DFT results

[SevenNet-l3i5 (machine-learned potential)] YNi2Cu4 [I4/mmm]: cell volume per atom = 13.8 A^3/atom
[PBEsol] infinite-layer SrCuO2 [P4/mmm, No. 123], +3.6% [110] uniaxial strain: cell volume per atom = 13.2 A^3/atom
[MACE-MPA-0 (machine-learned potential)] monoclinic Rb4Pd2SeS3 [Cm, No. 8]: cell volume per atom = 28.1 A^3/atom
[r2SCAN] rhombohedral Zn7S2Se3Te2 [R3m, No. 160]: cell volume per atom = 23.4 A^3/atom
[r2SCAN+SOC] orthorhombic NbMo4Si [Amm2, No. 38], +1% [001] uniaxial strain: cell volume per atom = 15.5 A^3/atom
[PET-OMat-S (machine-learned potential)] rhombohedral FeNi2Ag [R-3m, No. 166]: cell volume per atom = 12.9 A^3/atom
[SevenNet-l3i5 (machine-learned potential)] rhombohedral Sn9C [R3m, No. 160]: cell volume per atom = 31.7 A^3/atom
[GFN1-xTB (tight binding)] GaAlP2 [R-3m]: cell volume per atom = 23.1 A^3/atom
[WC] Nb3MoRu2 [P4/mmm]: cell volume per atom = 15.9 A^3/atom
[LDA] trigonal MgCdSSe [P3m1, No. 156], biaxially strained by +2% in the (0001) plane: cell volume per atom = 25.6 A^3/atom
[r2SCAN+D3(BJ)] trigonal NaLiZrF6 [P312, No. 149]: cell volume per atom = 12.2 A^3/atom
[PET-OMat-S (machine-learned potential)] orthorhombic NbCo2Cu [Immm, No. 71]: cell volume per atom = 12.6 A^3/atom
[PET-OMAD-S (machine-learned potential)] RuGe2 [C2/m], at 10 GPa: cell volume per atom = 14.4 A^3/atom
[PET-OMAD-S (machine-learned potential)] SrCu2Si2 [Fmmm]: cell volume per atom = 16.8 A^3/atom; vs experimental value: SrCu2Si2 (I4/mmm): volume 17.64 Å³/atom (diffraction)
[vdW-DF3-opt1] tetragonal LiAgB2S4 [I-4, No. 82]: cell volume per atom = 15.3 A^3/atom
[r2SCAN] orthorhombic Cd5Hg2S6Se [Imm2, No. 44], +2% [100] uniaxial strain: cell volume per atom = 26.2 A^3/atom
[rigid-ion Morse (force field)] tetragonal Sr3Sc2O6 [I4/mmm, No. 139]: cell volume per atom = 15.5 A^3/atom
[LDA] hexagonal VO3 [P6322, No. 182] (remark: doubtful): cell volume per atom = 10.9 A^3/atom
[PBEsol] CoTe5 [P2/m], at 1 GPa: cell volume per atom = 26.8 A^3/atom
[LDA] hexagonal Li6AsBi [P-6m2, No. 187]: cell volume per atom = 17.5 A^3/atom
[MACE-MPA-0 (machine-learned potential)] tetragonal Al3BN2P2 [P-4m2, No. 115]: cell volume per atom = 13.1 A^3/atom
[PET-OMat-S (machine-learned potential)] tetragonal LuRuIrGa2 [I-4m2, No. 119]: cell volume per atom = 17.9 A^3/atom
[PET-OMAD-S (machine-learned potential)] rhombohedral In2Ga2N3Sb [R3m, No. 160]: cell volume per atom = 17.0 A^3/atom
[MACE-MPA-0 (machine-learned potential)] SrMgZn2 [Amm2]: cell volume per atom = 25.3 A^3/atom